Calculated properties

Q: What does GLLB-SC give for SrO2 [Immm] (at 10 GPa)?
A: The calculated min. direct gap is 4.940 eV.

Task: estimate the PBEsol result for PdIn [P6₃/mmc].
Answer: in-plane ρ0 × λ (⊥ c) 8.689 10⁻¹⁶ Ω m² and ρλ along the c-axis 18.96 10⁻¹⁶ Ω m²

Task: estimate the PBEsol result for ordered MgSe₀.₆Te₀.₄ [Imm2].
Answer: shear sound speed (polycrystalline) 1.958 km s⁻¹ and elastic-constant Debye temperature TD 213.9 K

Q: What does optB88-vdW give for IrOI₂ [Immm]?
A: The DOS near EF (about ±0.2 eV) is 0.719 states/eV per atom and the mean magnitude of the group velocity on the Fermi surface is 4.530 10⁵ m/s.

Task: estimate the r2SCAN result for TaPd₂ [Immm] (+3.6% biaxial strain in the (001) plane, other dimensions held).
Answer: lowest zone-center optical phonon frequency (negative if imaginary) 96.24 1/cm

Task: estimate the r2SCAN+rVV10 result for Ni3Sb [Pm-3m].
Answer: cell volume per atom 12 Å³ per atom
Measurements on Ni3Sb (Pmmn) find a volume of 13.02 Å³/atom (diffraction).

Q: What does r2SCAN give for CuHg2GaTe4 [I-4] (remark: doubtful: the gap is so narrow that the bands may be crossed or inverted)?
A: The calculated min. direct gap is 0.034 eV.

Task: estimate the LDA (VWN) result for NaSr₂TlCl₆ [R3].
Answer: calculated min. direct gap 4.172 eV

Q: What does r2SCAN give for Rb2SCl6 [Fm-3m] (+1% uniaxial strain along [111], other dimensions held)?
A: The average nearest-neighbour interatomic distance is 2.599 Å, the shortest Rb–neighbor distance in the first coordination shell is 3.522 Å and the maximum distance from Rb to its first-shell neighbors is 3.548 Å.

Q: What does PET-OMat-S (machine-learned potential) give for YPt₃B₂ [P6/mmm]?
A: The VRH shear modulus G is 82.75 GPa, the Hill-averaged Young's modulus is 218.6 GPa, the elastic constant C11 is 344.8 GPa, the elastic constant C12 is 142.0 GPa, the elastic constant C13 is 129.6 GPa and the elastic constant C33 is 339.4 GPa.

Task: estimate the MACE-MPA-0 (machine-learned potential) result for Na₂TlPBr₆ [R-3].
Answer: ΔHf -1.0 eV/atom

Q: What does PET-OMAD-S (machine-learned potential) give for ordered Zr₀.₅Ti₀.₅CuSi₂ [P4mm]?
A: The incompressibility is 130 GPa.

Task: estimate the PBEsol result for delafossite AgInO2 [R-3m] (+1% uniaxial strain along [11-20]).
Answer: cell volume per atom 15 Å³ per atom
Measurements on unstrained AgInO2 (R-3m) find a volume of 14.63 Å³/atom (diffraction).

Q: What does SevenNet-l3i5 (machine-learned potential) give for TiNiPtAl [F-43m] (at 8 GPa) (remark: without LO-TO splitting)?
A: The highest optical phonon frequency at Γ is 276 1/cm.

Task: estimate the HSEsol result for In2ZnSnN4 [Pm].
Answer: calculated band gap 0.5 eV

Q: What does HSE06+D3 give for NS [P2₁/c] (at 3 GPa) (remark: without LO-TO splitting)?
A: The highest optical phonon frequency at Γ is 1019 1/cm.

Task: estimate the AM05 result for NaMg₂AlS₄ [I-42m] (remark: doubtful: it includes the strain energy of another functional's geometry).
Answer: ΔHf -1.2 eV/atom

Task: estimate the PET-OMat-S (machine-learned potential) result for Mg₃Rh₂Ir [Cmmm] (remark: without LO-TO splitting).
Answer: highest optical phonon frequency at Γ 315 1/cm

Task: estimate the r2SCAN result for ordered SnSe₁.₂₅S₀.₇₅ [Cm].
Answer: ΔHf -0.5 eV/atom

Q: What does PBEsol give for CdZnSnO₄ [Imma]?
A: The conduction-band effective mass is 0.18 mₑ.

Task: estimate the PET-OMat-S (machine-learned potential) result for Sr3Al2As4 [C2/c].
Answer: cell volume per atom 28 Å³ per atom

Q: What does PET-MAD-S 1.6 (machine-learned potential) give for monoclinic WO₃ [P2₁/c] (+3% uniaxial strain along [010])?
A: The lowest zone-center optical phonon frequency (negative if imaginary) is -40.69 1/cm.

Task: estimate the LDA result for AgAlSnS4 [I-4] (-0.8% biaxial strain in the (001) plane).
Answer: cell volume per atom 22 Å³ per atom

Q: What does DD-r2SCANH+SOC give for LaZrBiO₆ [P312]?
A: The calculated min. direct gap is 4.631 eV.